DFT results

According to revPBE0, Cd3ZnSe2Te2 (No. 35) has a calculated band gap of 2.13 eV.

According to LDA, In5AuS4Se4 (No. 111) has a calculated band gap of 0.00 eV.

At the AK13 level, Ga2MgS2Te2 (No. 5) shows a calculated band gap of 2.58 eV.

At the DD-PBE0 level, Al4InP5 (No. 160) shows a calculated band gap of 1.82 eV.

At the r2SCAN+D3(BJ)-ATM level, Na2LiInBr2Cl4 (P1) (+1.6% uniaxial strain along [100], other dimensions held) shows a calculated band gap of 3.91 eV.

At the HSE06 level, tetragonal IrV ([110]–[001] shear strain: +5.4%) shows a calculated band gap of 0.00 eV.

At the r2SCAN+SOC level, Ga2V2Y (No. 139) (10 GPa) shows a calculated band gap of 0.00 eV.

At the HISS level, Cu4Ti3 (No. 139) (uniaxial [001] strain of +1%) shows a calculated band gap of 0.00 eV.

At the evGW0@PBEsol level, SrHOI (P63mc) (at 1.5 GPa) shows a calculated band gap of 5.88 eV.

According to HSE06, Sn2Ir2Mg (No. 164) ((11-20) biaxial strain, ε = +0.75%) has a calculated band gap of 0.00 eV.

According to OFR2, RbTe (Pbam) has a calculated band gap of 1.03 eV.

At the v2-sregTM level, Ag2CdSiS4 (Pmn21) (+2.4% biaxial strain in the (010) plane, other dimensions held) shows a calculated band gap of 1.16 eV. When unstrained Ag2CdSiS4 (Pmn21) is measured, the band gap is 2.56 eV (powder, diffuse reflectance).